First-principles data

crystal  space group  case  functional  remark  result  lab value
ε-InSe  P-6m2  +0.8% uniaxial strain along [0001]  HSE06+D3  without LO-TO splitting  highest Γ-point phonon frequency 230 cm^-1  unstrained InSe (P-6m2): highest zone-centre phonon = 226 cm⁻¹ (Raman scattering)
In2Al4P5As  P3m1  -  GFN1-xTB (tight binding)  -  cell volume per atom 23.1 Å³/atom  -
CuGaCl4  I-4  -  rVV10  -  calculated E_g 1.89 eV  -
Hf3Ta5V4  I4mm  -  rVV10  doubtful: it includes the strain energy of another functional's geometry  enthalpy of mixing ΔH_mix from the P4/nmm end members Ta2V and Hf2V 42.08 meV atom⁻¹  -
W2VMo intermetallic  No. 225  cell parameters taken from Nb2VMo  AM05+SOC  -  D(E) averaged from about 0.2 eV below to about 0.2 eV above E_F 0.458 states/eV per atom  -
Rh2PtNiAl4 intermetallic  No. 166  -  HSEsol  -  D(E) averaged from about 0.2 eV below to about 0.2 eV above E_F 0.442 states/eV per atom  -
alpha-copper indium diselenide  -  -  hybrid DFT (HSE06)  -  cell volume per atom 24.9 Å³/atom  volume = 24.24 Å³/atom (diffraction)
SrCa2LaRu  P4/mmm  -  hybrid DFT (HSE06)  -  D(E) averaged from about 0.2 eV below to about 0.2 eV above E_F 0.742 states/eV per atom  -